DFT results

D019 Fe3Sn (P63/mmc), spins ferromagnetic; PBE; magnetic moment 1.72 μB per atom; vs experimental value: Fe3Sn (P63/mmc): saturation moment per atom 1.7 μB (single crystal, 2 K, SQUID magnetometry)
orthorhombic CoFeB (Fmmm), shear strain of +3% between the [010] and [100] directions; PBEsol; magnetic moment 0.91 μB per atom